Computed values

V$_{2}$WTiC$_{4}$ (space group C2/m, No. 12)
functional: HSE06 hybrid DFT
formation energy from the elements: -0.52 eV/atom

Al$_{6}$Fe$_{5}$Mn (space group P4/mmm, No. 123), [110], [001] shear strain component = +1.12%
functional: DFT (PBEsol)
nearest-neighbor distance averaged over all atoms: 2.459 angstrom
shortest bond length from Al to its first coordination sphere: 2.436 angstrom
d$_{max}$ from Al to its first coordination shell: 2.856 angstrom

CuNa$_{2}$F$_{4}$ (space group P2$_{1}$/c, No. 14)
functional: PET-OMat-S (machine-learned potential)
V/N: 12.8 A^3/atom
lab value: volume 12.26 Å³/atom (diffraction)

LaCr12 (space group I4/mmm)
functional: PET-OMat-S (machine-learned potential)
remark: without LO-TO splitting
maximum zone-center phonon frequency (no LO-TO splitting): 346 cm-1